Formula  Symmetry  Case  Functional  Remark  Result  observed
In2AlSb3  P3m1  (11-20) surface, 6.7 Å film  LDA  -  conduction band minimum below the vacuum level 4.85 eV  -
ordered Ba0.5Sr0.5TiO3  Cm, no. 8  Va_Ti^{0} center (site 1 of 2), 30-atom simulation cell, with respect to the elemental phases  PBEsol  -  formation enthalpy 14.95 eV  -
Hf2O8SnTi  P3m1, no. 156  -  MACE-MPA-0+D3(BJ) (machine-learned potential)  -  heat of formation -2.81 eV atom⁻¹  -
S8SnTi3  P-3m1, no. 164  two-dimensional crystal, thickness 1 layer  LDA  doubtful: it includes the strain energy of another functional's geometry  heat of formation -1.17 eV atom⁻¹  -
CGeSi2  P3m1, no. 156  -  PBE  -  electronic density of states near the Fermi level (within about 0.4 eV) 0.168 states/eV per atom  -
CHf3N3Zr  I4mm, no. 107  Va_C^{0} center, 32 atoms/cell  PBE  -  mean radial shift ⟨Δr⟩ of the defect's first neighbours (negative if inward) 0.049 angstrom; maximum host-atom displacement 0.055 angstrom  -
ordered HfS0.5Se1.5  Pm, no. 6  two-dimensional crystal, layer count 3  rev-vdW-DF2  doubtful  conduction band minimum below the vacuum level 5.36 eV  -
libethenite (Cu2HO5P)  -  -  SevenNet-0+D3(BJ) (machine-learned potential)  -  heat of formation -1.29 eV atom⁻¹  formation enthalpy = -1384 kJ/mol, or -1.594 eV/atom (powder, 298.15 K, acid-solution calorimetry in 5 N HCl)
BN (boron nitride)  Fmm2, no. 42  Va_B^{0} center, 24 atoms/cell  LDA  doubtful: the moment doesn't fit the electron count, so bands are partly filled on this k-mesh  total magnetic moment per cell 2.5 μ_B; maximum site-projected spin moment 0.311 μ_B  -
Cu3Au-type Pt3Ti  -  (111) slab, thickness t = 9.0 Å  PBEsol  -  electronic density of states near the Fermi level (within about 0.2 eV) 0.502 states/eV per atom  -
CsCl-type ruthenium monosilicide  Pm-3m, no. 221  Va_Si^{0} center, Si-rich environment, 32 atoms per supercell  PET-MAD-S 1.6 (machine-learned potential)  -  formation enthalpy 1.20 eV  -
ordered ZrSe1.5Te0.5  Cm, no. 8  two-dimensional crystal, layer count 2  PBE  -  work function Φ 5.03 eV  -
HfO4Sr2  Pbam, no. 55  Ca_Sr center, site fraction 1/8  HSE06@PBE  -  theoretical largest energy gap near the Fermi level 5.150 eV; theoretical electronic gap between occupied and empty levels 5.150 eV  -
MoReS2Te2  Cm  sheet, 1 layer  r2SCAN+rVV10  doubtful  work function Φ 3.76 eV  -
Hf2S3Se3Sn  Cm, no. 8  two-dimensional crystal, layer count 2  PBE0@PBE  -  conduction band minimum below the vacuum level 4.93 eV  -
Fe (iron)  Fm-3m, no. 225  (001) slab, thickness t = 13.6 Å  PBEsol  doubtful  electronic density of states near the Fermi level (within about 0.2 eV) 1.873 states/eV per atom  -
AsO8PSb2  Pm, no. 6  -  PBE+D3(BJ)  -  directionally averaged hole effective mass (harmonic mean) 0.767 mₑ; Voigt–Reuss–Hill shear modulus 24.68 GPa; E_Hill 60.91 GPa; highest zone-center phonon frequency of the computed cell 1010 cm⁻¹; enthalpy of mixing ΔH_mix from the P21/m end members SbAsO4 and SbPO4 6.070 meV atom⁻¹; polycrystalline Poisson's ratio ν (Hill average) 0.234  -
Y3ScO6  R3  Hf substituting for Y (site 2 of 3), 1 in 9  AM05  doubtful  total magnetic moment per cell 1 μ_B; maximum site-projected spin moment 0.263 μ_B  -
Cu2FeSnSe4 (CFTSe)  I-42m, no. 121  C_i^{0} center, 32 atoms/cell  PBEsol  -  electronic density of states near the Fermi level (within about 0.4 eV) 0.434 states/eV per atom; spin polarization near EF 0.31 %; maximum site-projected spin moment 2.927 μ_B  -
Co (cobalt)  Fd-3m, no. 227  (001) slab, thickness t = 4.3 Å  PBE  doubtful: it includes the strain energy of another functional's geometry  surface formation energy 2.81 J m-2  Co (Fm-3m): mean surface energy = 1.95 J/m² (solid at melting point)
Al5In2P7  Cm, no. 8  Zn_Al center (site 5 of 5), site fraction 1/15  PBE  -  unit cell dimension a 6.872 angstrom; unit-cell edge length b 3.966 angstrom; length of lattice vector c 23.01 angstrom; average distance from the dopant site to its 4 nearest neighbors 2.418 angstrom; atomic volume change ΔΩ/Ω0 -0.177 %  -
GeO12Si2Sn3  P1, no. 1  -  PBE  doubtful  directionally averaged hole effective mass (harmonic mean) 6.268 mₑ  -
ordered Ge0.625Si0.375  Cm, no. 8  Va_Ge^{0} center (site 2 of 5), Si-rich environment, 32 atoms per supercell  PBEsol  doubtful  formation enthalpy 2.41 eV  -
ordered MgS0.5Se0.5  R3m, no. 160  -  PBE  doubtful: it includes the strain energy of another functional's geometry  heat of formation -1.24 eV atom⁻¹  -